First-principles data

C2H6Cl5TaTe (space group Cmc2_1), P = 3 GPa | r2SCAN+D3(BJ) (remark: without LO-TO splitting) | highest phonon wavenumber at q = 0 (without LO–TO splitting) 3208 cm⁻¹
FeIn2 (space group Fddd) | MACE-MPA-0 (machine-learned potential) (remark: not the ground state; without LO-TO splitting) | highest phonon wavenumber at q = 0 (without LO–TO splitting) 193 cm⁻¹
Pb5Ge6C (space group Pm) | PET-OMAD-S (machine-learned potential) (remark: doubtful: it relaxed to a cell whose proportions differ from the given one's by over 8%; without LO-TO splitting) | highest phonon wavenumber at q = 0 (without LO–TO splitting) 666 cm⁻¹
Y2Mn3OsSi4 (space group P-4m2) | r²SCAN (remark: without LO-TO splitting) | highest phonon wavenumber at q = 0 (without LO–TO splitting) 389 cm⁻¹
YGaAl2N4 (space group C2/m) | SevenNet-0 (machine-learned potential) (remark: without LO-TO splitting) | highest phonon wavenumber at q = 0 (without LO–TO splitting) 696 cm⁻¹
ZnAt2 (space group I-42d) | HISS (remark: without LO-TO splitting) | highest phonon wavenumber at q = 0 (without LO–TO splitting) 168 cm⁻¹
Al3AsSeS2 (space group Cm) | optB88-vdW (remark: without LO-TO splitting) | highest phonon wavenumber at q = 0 (without LO–TO splitting) 447 cm⁻¹
Cs3ClBr2 (space group P-3m1) | LDA (remark: without LO-TO splitting) | highest phonon wavenumber at q = 0 (without LO–TO splitting) 138 cm⁻¹
CS2 (space group P4_2/mnm) | r2SCAN+D3(BJ) (remark: without LO-TO splitting) | highest phonon wavenumber at q = 0 (without LO–TO splitting) 1543 cm⁻¹; vs measured: CS2 (Cmce): highest zone-centre phonon = 1530 cm⁻¹ (ATR infrared)
TaCo6Al5 (space group Cmmm) | PET-OMat-S (machine-learned potential) (remark: without LO-TO splitting) | highest phonon wavenumber at q = 0 (without LO–TO splitting) 366 cm⁻¹
Ti2Co7 (space group Fmmm) | SevenNet-l3i5 (machine-learned potential) (remark: without LO-TO splitting) | highest phonon wavenumber at q = 0 (without LO–TO splitting) 376 cm⁻¹
Pb2GeBeTe4 (space group Cmmm) | PET-OMat-S (machine-learned potential) (remark: without LO-TO splitting) | highest phonon wavenumber at q = 0 (without LO–TO splitting) 522 cm⁻¹
Ag2ZnSiSe2Te2 (space group C2) | PBEsol (remark: without LO-TO splitting) | highest phonon wavenumber at q = 0 (without LO–TO splitting) 382 cm⁻¹
Cs2Hg2Te3 (space group C2/m) | PET-OMat-S (machine-learned potential) (remark: without LO-TO splitting) | highest phonon wavenumber at q = 0 (without LO–TO splitting) 129 cm⁻¹
FeCoPtNi5 (space group Pmm2) | EAM (force field) (remark: without LO-TO splitting) | highest phonon wavenumber at q = 0 (without LO–TO splitting) 308 cm⁻¹
CoPt3Ti3Al (space group C222) | EAM (force field) (remark: without LO-TO splitting) | highest phonon wavenumber at q = 0 (without LO–TO splitting) 335 cm⁻¹
W5Al2C3 (space group R-3m) | PET-OMat-S (machine-learned potential) (remark: without LO-TO splitting) | highest phonon wavenumber at q = 0 (without LO–TO splitting) 639 cm⁻¹
RbMg4Sb3 (space group P4/mmm) | AM05 (remark: without LO-TO splitting) | highest phonon wavenumber at q = 0 (without LO–TO splitting) 272 cm⁻¹
TlSb2 (space group P6/mmm) | MACE-MPA-0 (machine-learned potential) (remark: without LO-TO splitting) | highest phonon wavenumber at q = 0 (without LO–TO splitting) 53 cm⁻¹
ZrTaMo4 (space group Cmmm) | PET-OMat-S (machine-learned potential) (remark: without LO-TO splitting) | highest phonon wavenumber at q = 0 (without LO–TO splitting) 251 cm⁻¹
Sr8CuN4 (space group R-3m) | PET-OMAD-S (machine-learned potential) (remark: without LO-TO splitting) | highest phonon wavenumber at q = 0 (without LO–TO splitting) 387 cm⁻¹
AgPbI3 (space group Cmcm) | PBEsol (remark: without LO-TO splitting) | highest phonon wavenumber at q = 0 (without LO–TO splitting) 119 cm⁻¹
TaNb2Si2 (space group P4/mbm) | MACE-MPA-0 (machine-learned potential) (remark: without LO-TO splitting) | highest phonon wavenumber at q = 0 (without LO–TO splitting) 423 cm⁻¹
NaMg2Zn2Bi3 (space group R-3m) | PET-MAD-S 1.6 (machine-learned potential) (remark: without LO-TO splitting) | highest phonon wavenumber at q = 0 (without LO–TO splitting) 291 cm⁻¹
SnGeO4 (space group Cmmm) | SevenNet-0+D3(BJ) (machine-learned potential) (remark: without LO-TO splitting) | highest phonon wavenumber at q = 0 (without LO–TO splitting) 776 cm⁻¹
Cu2InO4 (space group I4_1/a) | MACE-MPA-0 (machine-learned potential) (remark: without LO-TO splitting) | highest phonon wavenumber at q = 0 (without LO–TO splitting) 553 cm⁻¹
ScAu2O4 (space group I41/a) | SevenNet-l3i5 (machine-learned potential) (remark: without LO-TO splitting) | highest phonon wavenumber at q = 0 (without LO–TO splitting) 558 cm⁻¹
V2WGe2 (space group P4/mbm) | PET-OMat-S (machine-learned potential) (remark: without LO-TO splitting) | highest phonon wavenumber at q = 0 (without LO–TO splitting) 311 cm⁻¹
BaAg2Al (space group Cmcm) | MACE-MPA-0 (machine-learned potential) (remark: without LO-TO splitting) | highest phonon wavenumber at q = 0 (without LO–TO splitting) 253 cm⁻¹
C12H14Ru (space group P212121), at 3 GPa | PET-OMAD-S+D3(BJ) (machine-learned potential) (remark: without LO-TO splitting) | highest phonon wavenumber at q = 0 (without LO–TO splitting) 3147 cm⁻¹
SbTlF6 (space group R-3) | PET-MAD-S 1.6 (machine-learned potential) (remark: without LO-TO splitting) | highest phonon wavenumber at q = 0 (without LO–TO splitting) 637 cm⁻¹
Fe5Co3Ni6 (space group Cm) | EAM (force field) (remark: without LO-TO splitting) | highest phonon wavenumber at q = 0 (without LO–TO splitting) 299 cm⁻¹